First-principles data

| formula | space group | system | functional | remark | result | measured |
|---|---|---|---|---|---|---|
| Pb6SeTe5 | P-3m1 | - | DFT (r2SCAN) | doubtful | conduction-band effective mass 0.18 m0 | - |
| CdHg$_4$S$_5$ | P3m1 | - | PET-OMat-S (machine-learned potential) | without LO-TO splitting | ω$_{max}$(Γ) 271 cm^-1 | - |
| CdCo$_2$Fe | P4/mmm | - | DFT (PBE) | - | calculated VBM–CBM gap 0.0 eV | - |
| Sc2InN3 | P4/mmm | - | DFT (PBEsol) | doubtful: the gap is so narrow that the bands may be inverted | conduction-band effective mass 0.24 m0 | - |
| InN$_4$ScY$_2$ | P2/m | - | DFT (r2SCAN) | - | lattice constant a 5.787 Å; unit cell dimension b 3.366 Å; length of lattice vector c 5.852 Å; mass per unit volume 6.114 g cm⁻³; nearest-neighbor distance averaged over all atoms 2.346 Å; conventional unit-cell parameter β 110.3 degrees | - |
| Au2InSnSb2 | R3m | +1.5% uniaxial strain along [0001] | PET-OMAD-S (machine-learned potential) | - | ΔE vs. the undeformed cell 0.417 meV/atom; uniaxial stress (+ tensile, − compressive) -0.051 GPa | - |
| ZrTi2VSi4 | Pmmm | at 12 GPa | DFT (r2SCAN) | - | lattice constant a 3.532 Å; unit cell dimension b 4.157 Å; length of lattice vector c 7.511 Å; mass per unit volume 5.275 g cm⁻³; nearest-neighbor distance averaged over all atoms 2.542 Å; minimum distance from Si to its nearest neighbors 2.498 Å | - |
| cubic cobalt(II,III) oxide | - | - | MACE-MPA-0 (machine-learned potential) | - | average volume per atom 10 A^3/atom | volume 9.37 Å³/atom (diffraction) |
| Ta4RuS8 | P-3m1 | - | LDA (VWN) | - | electronic DOS in a window of about ±0.4 eV centered on the Fermi energy 0.501 states/eV per atom | - |
| B$_4$Ir$_6$LaLu | P6/mmm | uniaxial [0001] strain of +3% | DFT (PBE) | - | average transverse strain -0.780 % | - |
| O$_5$SnW | Pmn2$_1$ | - | DFT (PBE) | - | conduction-band effective mass 0.74 m0 | - |
| strontium titanate | Amm2 | - | SevenNet-l3i5 (machine-learned potential) | - | energy difference ΔE with respect to the R3m phase 0.03 meV/atom | - |
| GdRuNiSi2 | I-4m2 | +2.25% uniaxial strain along [001] | DFT (PBE) | - | average volume per atom 16 A^3/atom | - |
| CoCuNi | Cm | [010] axis strained by -3%, remaining dimensions unchanged | DFT (PBEsol) | - | net magnetization 0.7 μB per atom | - |
| Al$_2$As$_3$Ga | P3m1 | [1-100] axis strained by +1.6%, remaining dimensions unchanged | HSE06@PBE | - | calculated VBM–CBM gap 1.7 eV | - |
| GeO$_8$Si$_2$Sn | C2 | [100] axis strained by +2%, remaining dimensions unchanged | DFT (PBE) | - | nearest-neighbor distance averaged over all atoms 1.683 Å; minimum distance from O to its nearest neighbors 1.646 Å; first-shell O bond distance (max.) 1.771 Å | - |
| HgS$_2$Zn | P3m1 | - | Stillinger-Weber (force field) | - | C44 22.70 GPa; Voigt-Reuss-Hill Poisson ratio ν$_{VRH}$ 0.352; polycrystalline longitudinal elastic wave velocity v$_l$ 4.465 km/s; aggregate shear-wave velocity V$_S$ 2.133 km/s; Θ$_D$ (elastic) 253.6 K | - |
| tungsten disulfide | - | free-standing 2D crystal, biaxial strain ε$_∥$ = +1% | DFT (PBE) | - | nearest-neighbor distance averaged over all atoms 2.427 Å; thickness t measured between outermost atomic centres 3.121 Å; minimum distance from S to its nearest neighbors 2.427 Å; first-shell S bond distance (max.) 2.427 Å | - |
| Hf$_3$O$_8$Zr | P2/m | - | DFT (PBEsol) | - | calculated VBM–CBM gap 3.6 eV | - |
| MoGeSi | I4mm | +0.8% biaxial strain in the (001) plane | RPBE | - | calculated VBM–CBM gap 0.0 eV | - |
| AlO$_6$Y$_3$ | R3 | - | DFT (PBE) | - | formation energy from the elements -3.3 eV per atom | - |
| B$_2$MnNb$_2$ | P4/mbm | - | DFT (r2SCAN) | - | calculated VBM–CBM gap 0.0 eV | - |
| bromellite (beryllium oxide) | - | - | DFT (PBEsol) | without LO-TO splitting | ω$_{max}$(Γ) 871 cm^-1 | highest zone-centre phonon 1097 cm⁻¹ (bromellite, Raman) |
| ZnSiCl6 | P-3 | - | PET-MAD-S 1.6 (machine-learned potential) | - | formation energy from the elements -1.2 eV per atom | - |
| Al$_5$CuNi$_2$Ru$_2$ | P2/m | uniaxial [001] strain of -1.2% | rev-vdW-DF2 | - | electronic DOS in a window of about ±0.2 eV centered on the Fermi energy 0.359 states/eV per atom | - |
| AgHf2Sb3 | P-4m2 | - | DFT (LDA) | - | electronic DOS in a window of about ±0.2 eV centered on the Fermi energy 0.495 states/eV per atom | - |
| B$_3$GaN$_2$P$_2$ | Amm2 | P = 1.5 GPa | DFT (PBEsol) | - | average volume per atom 10 A^3/atom | - |
| NbO$_6$Pb$_2$Zr | P4/mmm | uniaxial [001] strain of -0.75% | DFT (PBE) | - | electronic DOS in a window of about ±0.2 eV centered on the Fermi energy 0.372 states/eV per atom; uniaxial stress (+ tensile, − compressive) -1.825 GPa | - |
| MoO$_6$W | P4mm | - | SevenNet-0 (machine-learned potential) | - | lowest zone-center optical phonon frequency (negative if imaginary) -66.41 cm^-1 | - |
| CaTi2O5 | Pmmn | at 10 GPa | DFT (PBE) | - | first-shell Ti bond distance (max.) 2.031 Å; relative volume variation -14.42 % | - |
| Cu$_2$MnSn | Cmcm | -2.25% biaxial (100) strain at constant perpendicular cell length | PET-OMat-S (machine-learned potential) | - | ΔE vs. the undeformed cell 11.46 meV/atom; average in-plane stress (tensile positive) -5.756 GPa | - |
| MoO$_6$W$_2$ | P3m1 | - | rVV10 | - | calculated VBM–CBM gap 0.2 eV | - |